We ran LDA on 1T-HfS2 (space group P-3m1, no. 164) (under biaxial strain of +0.5% in the (0001) plane) (remark: without LO-TO splitting) and found that its maximum zone-center phonon frequency (no LO-TO splitting) is 341 cm⁻¹. When unstrained HfS2 (1T, P-3m1) is measured, the highest zone-centre phonon is 340.2 cm⁻¹ (300 K, Raman scattering).
When Sr4O3 (space group P-43m) is calculated with r2SCAN (remark: doubtful: two programs disagree under PBEsol), the E_form is -2.36 eV atom⁻¹.
When monoclinic Al2AsGa3N4 (space group Cm, no. 8) is calculated with HSE06 (remark: doubtful), the calculated minimum direct band gap is 0.543 eV.
We ran SCAN+rVV10 on monoclinic Al2Ti5 (space group C2/m, no. 12) (at a pressure of 6 GPa) and found that its average DOS within approximately ±0.2 eV of the Fermi level is 0.940 states/eV per atom.
We ran HSE06 on tetragonal Ge2LaNiSn (space group I4mm, no. 107) (same cell size and shape as LaPtGe2Sn) and found that its average DOS within approximately ±0.2 eV of the Fermi level is 0.224 states/eV per atom.
We ran r2SCAN on cubic CuGaIrMg (space group F-43m, no. 216) and found that its theoretical density is 10.36 g/cm^3, its mean NN distance is 2.631 Å, its lattice parameter a is 6.075 Å and its average distance from the Ir site to its 8 nearest neighbors is 2.631 Å.
We ran rev-vdW-DF2 on tetragonal GeLi2PbSe4 (space group I-42m, no. 121) and found that its Debye temperature (elastic) is 204.9 K.
We ran LDA on NiAs-type SeTi (space group P63/mmc, no. 194) (+2% (11-20) biaxial strain, out-of-plane dimension fixed) (remark: doubtful) and found that its avg. Fermi velocity vF is 2.262 10⁵ m/s.